Simulation summary

In5P4As (Imm2); PBE; mean atomic volume: 27.0 Å3/atom
Fe3N4 (Fd-3m, No. 227); HSEsol; magnetic moment per atom: 0.56 μ_B/atom
CdZn2Ga2O6 (R3m, No. 160), in the CdZn2In2O6 lattice; r2SCAN; calculated E_g^dir: 0.519 eV
ordered Hf0.5Zr0.5TaO4 (C222, No. 21); PBE; density: 7.635 g/cm3; mean nearest-neighbor separation: 2.054 Å; lattice parameter a: 5.721 Å; unit-cell edge length b: 10.09 Å; c lattice constant: 5.723 Å; mean distance between the tantalum site and the 6 closest atoms: 2.054 Å
zincblende AlSb; PBEsol; mean atomic volume: 29.2 Å3/atom; vs measured: volume = 28.86 Å³/atom (diffraction)
VWN2 (R-3m, No. 166), under 20 GPa; r2SCAN (remark: doubtful); average DOS within approximately ±0.2 eV of the Fermi level: 0.699 states/eV per atom; mean Fermi speed: 3.848 10⁵ m/s
orthorhombic perovskite BaTiO3; HSE06; calculated E_gap: 3.73 eV; vs measured: BaTiO3 (tetragonal, P4mm): band gap = 3.2 eV (approximate)
NaScZn4N4 (P2/m, No. 10); PBEsol; lattice parameter a: 5.774 Å; unit-cell edge length b: 3.343 Å; c lattice constant: 5.821 Å; density: 5.698 g/cm3; mean nearest-neighbor separation: 2.062 Å; angle between the a and c axes of the conventional cell: 90.66 degrees
Si3Sb4 (P63, No. 173); PBEsol; formation energy: 0.37 eV/atom
ordered BiSbSe1.5S0.5Te (Pm, No. 6), [100]–[010] shear strain: +1.5%; PBE+D3(BJ); mean nearest-neighbor separation: 2.844 Å; shortest center-to-vertex distance in the Se coordination polyhedron: 2.804 Å; maximum first-shell Se–neighbour separation r_max: 2.887 Å
CaF2-type Al2Pt; PET-OMat-S (machine-learned potential); formation energy: -0.90 eV/atom; vs measured: formation enthalpy = -252 kJ/mol (quoted from the de Boer and Pretorius compilations)
Sb3B5N8 (P3m1); PBE+D3(BJ); mean atomic volume: 11.8 Å3/atom
CoAl3 (P4/mmm, No. 123); PBE (remark: without LO-TO splitting); highest optical phonon frequency at Γ: 308 cm⁻¹
InGa3Se3S (P3m1), -2.4% biaxial strain in the (0001) plane; PBE+D3(BJ) (remark: doubtful); average electron effective mass: 0.14 mₑ
cubic LaTiO3 (Pm-3m, No. 221), (001) biaxial strain, ε = +2.4%; WC; average DOS within approximately ±0.2 eV of the Fermi level: 0.409 states/eV per atom; mean in-plane stress (negative in compression): 8.351 GPa
BiMnPtO5 (P-1); r2SCAN; magnetic moment per atom: 0.25 μ_B/atom
Ni2CuInSb (P3m1); PBEsol; formation energy: -0.15 eV/atom
CrSb (P63/mmc, No. 194), in the TiSb lattice; PBE; mean nearest-neighbor separation: 2.812 Å; mean distance between the chromium site and the 8 closest atoms: 2.890 Å
zincblende InP (F-43m, No. 216), under uniaxial strain of -1.5% in the [110] direction, other dimensions fixed; PBEsol; strain energy per atom: 2.170 meV per atom; uniaxial stress σ (positive in tension): -1.813 GPa
wurtzite LiF; PBEsol; bulk elastic modulus: 55 GPa; vs measured: LiF (rocksalt, Fm-3m): bulk modulus = 67.1 GPa (293 K)
Au2AgSn (P-6m2, No. 187), (0001) biaxial strain, ε = -2%; LDA; average DOS within approximately ±0.2 eV of the Fermi level: 0.424 states/eV per atom; mean in-plane stress (negative in compression): -1.303 GPa
Cs2SnI6 double perovskite, (110) biaxial strain, ε = -0.5%; r2SCAN+D3(BJ)-ATM; mean atomic volume: 44.2 Å3/atom; vs measured: unstrained Cs2SnI6 (Fm-3m): volume = 43.67 Å³/atom (293 K, diffraction)
ZrPdS4 (P2/m, No. 10), (100) biaxial strain, ε = -1.2%; r2SCAN+rVV10; calculated E_g^dir: 0.670 eV
NbWSi4 (P21/m); PBEsol; mean atomic volume: 13.9 Å3/atom
Heusler Ni2CuSn, ε_[111] = +2.4%, uniaxial; SCAN; average DOS within approximately ±0.2 eV of the Fermi level: 0.551 states/eV per atom; mean Fermi speed: 6.153 10⁵ m/s
CrTi6C4Nb (P-6m2); PBE; average DOS within approximately ±0.4 eV of the Fermi level: 0.588 states/eV per atom; near-E_F spin polarization: 3.50 %; highest spin magnetic moment among all atomic sites: 2.452 Bohr magnetons
ordered Ge0.375Si0.625 (Cmm2, No. 35), under 6 GPa; r2SCAN; lowest zone-center optical phonon frequency (negative if imaginary): 88.58 cm⁻¹
GeO2 (P43212); PBE0; calculated E_g^dir: 5.883 eV; vs measured: GeO2 (rutile, P42/mnm): band gap = 4.68 eV
cubic ZrO2, under 1.5 GPa; rigid-ion Morse (force field); lowest zone-center optical phonon frequency (negative if imaginary): 442.3 cm⁻¹
RuCoNiSi6 (Imm2, No. 44); AM05 (remark: doubtful: it includes the strain energy of another functional's geometry); formation energy: -0.50 eV/atom
wurtzite InN (P63mc), +1.6% biaxial strain in the (0001) plane; LDA; lattice parameter a: 3.554 Å; c lattice constant: 5.579 Å; density: 7.009 g/cm3; mean nearest-neighbor separation: 2.150 Å; shortest center-to-vertex distance in the N coordination polyhedron: 2.150 Å; maximum first-shell N–neighbour separation r_max: 2.150 Å; vs measured: unstrained InN (wurtzite, P63mc): a = 3.54, c = 5.71 Å, density = 6.88 g/cm³ (300 K)
ordered GaTe0.25Se0.25S0.5, 2D sheet; BLYP; average electron effective mass: 0.18 mₑ